DFT results

According to PET-OMat-S (machine-learned potential), LiCe2ZnIn2 (space group P-6m2) has a K_0 of 48 GPa. According to r2SCAN meta-GGA, CuAl3 (space group Pm-3m) has a K_0 of 104 GPa. At the MACE-MPA-0 (machine-learned potential) level, FePtPd6 (space group P4/mmm) shows a K_0 of 176 GPa. According to DFT (PBE), B2 nickel monoaluminide has a K_0 of 160 GPa. Experiment gives it a bulk modulus of 158 GPa. According to DFT (PBEsol), rock-salt lanthanum monosulfide (space group Fm-3m) has a K_0 of 90 GPa. As measured, it has a bulk modulus of 89 GPa. According to DFT (PBEsol), CuInTe2 (space group P4/mmm) has a K_0 of 65 GPa. Measurements on CuInTe2 (I-42d) find a bulk modulus of 36 GPa. According to MACE-MPA-0 (machine-learned potential), Au2ZnSnTe4 (space group I-42m) has a K_0 of 40 GPa. At the DFT (PBE) level, TaRu2Ag (space group Fm-3m) shows a K_0 of 232 GPa. According to PET-OMat-S (machine-learned potential), CrTiCN (space group P4/mmm) (remark: not the ground state) has a K_0 of 207 GPa. At the GFN1-xTB (tight binding) level, Al2PAs (space group P3m1) (fixed Ga2PAs cell) shows a K_0 of 46 GPa. At the PET-OMAD-S (machine-learned potential) level, antiperovskite Ca3PbO (under 1 GPa pressure) shows a K_0 of 62 GPa. According to MACE-MPA-0 (machine-learned potential), Zr5CN4 (space group I4/m) has a K_0 of 244 GPa. At the PET-OMAD-S (machine-learned potential) level, Li2VNbO6 (space group R3) shows a K_0 of 107 GPa. At the MACE-MPA-0+D3(BJ) (machine-learned potential) level, Hf3Zr2S3Se7 (space group P3m1) shows a K_0 of 32 GPa. At the MACE-MPA-0 (machine-learned potential) level, AuAgZn2 (space group Fm-3m) shows a K_0 of 103 GPa. According to DFT (PBEsol), HfPN3 (space group Amm2) has a K_0 of 176 GPa.